Calculated properties

r²SCAN gives Sn3CGe2 (P-4m2, tetragonal) (+1.5% uniaxial strain along [001]) a lattice constant a of 4.050 Å, a lattice constant c of 17.71 Å, a density of 5.870 g/cm³, a mean distance to the nearest neighbour of 2.465 Å, a shortest distance from Sn to its first shell of neighbours of 2.333 Å and a longest distance from Sn to its first shell of neighbours of 2.609 Å. PBEsol gives Pt4Co (R-3m, rhombohedral) (spins parallel) a lattice constant a of 2.722 Å, a lattice constant c of 33.37 Å, a density of 19.53 g/cm³ and a mean distance to the nearest neighbour of 2.636 Å. r²SCAN gives MoRh3Al2 (P4/mmm) (+0.75% uniaxial strain along [001]) a lattice constant a of 2.861 Å, a lattice constant c of 10.01 Å, a density of 9.290 g/cm³, a mean distance to the nearest neighbour of 2.590 Å, a shortest distance from Mo to its first shell of neighbours of 2.760 Å and a longest distance from Mo to its first shell of neighbours of 2.861 Å. r²SCAN+D3(BJ) predicts that OsCl2F6 (R-3, rhombohedral) has a lattice constant a of 7.469 Å, a density of 4.114 g/cm³ and a mean distance to the nearest neighbour of 1.884 Å. r²SCAN predicts that brownmillerite-type In2Sr2O5 has a lattice constant a of 15.89 Å, a lattice constant b of 6.079 Å, a lattice constant c of 5.847 Å, a density of 5.702 g/cm³ and a mean distance to the nearest neighbour of 2.169 Å. Experiment gives it a = 15.84, b = 6.049, c = 5.81 Å (diffraction, on the paper's own axes). HSE06 gives SiGe4C3 (I-42m) a lattice constant a of 4.829 Å, a lattice constant c of 9.579 Å, a density of 5.273 g/cm³, a mean distance to the nearest neighbour of 2.044 Å, a shortest distance from Ge to its first shell of neighbours of 1.997 Å and a longest distance from Ge to its first shell of neighbours of 2.278 Å. PBE+U predicts that AlZnAu2Gd (Cmme, orthorhombic) has a lattice constant a of 6.147 Å, a lattice constant b of 6.175 Å and a lattice constant c of 10.63 Å. HSE06+D3 predicts that C6H6BIO2 (P-1, triclinic) has a lattice constant a of 4.867 Å, a lattice constant b of 7.201 Å, a lattice constant c of 11.11 Å, a density of 2.131 g/cm³ and a mean distance to the nearest neighbour of 1.177 Å. In experiments on it, a = 4.913, b = 7.259, c = 11.19 Å (single crystal, 193 K, single-crystal X-ray diffraction, on the paper's own axes).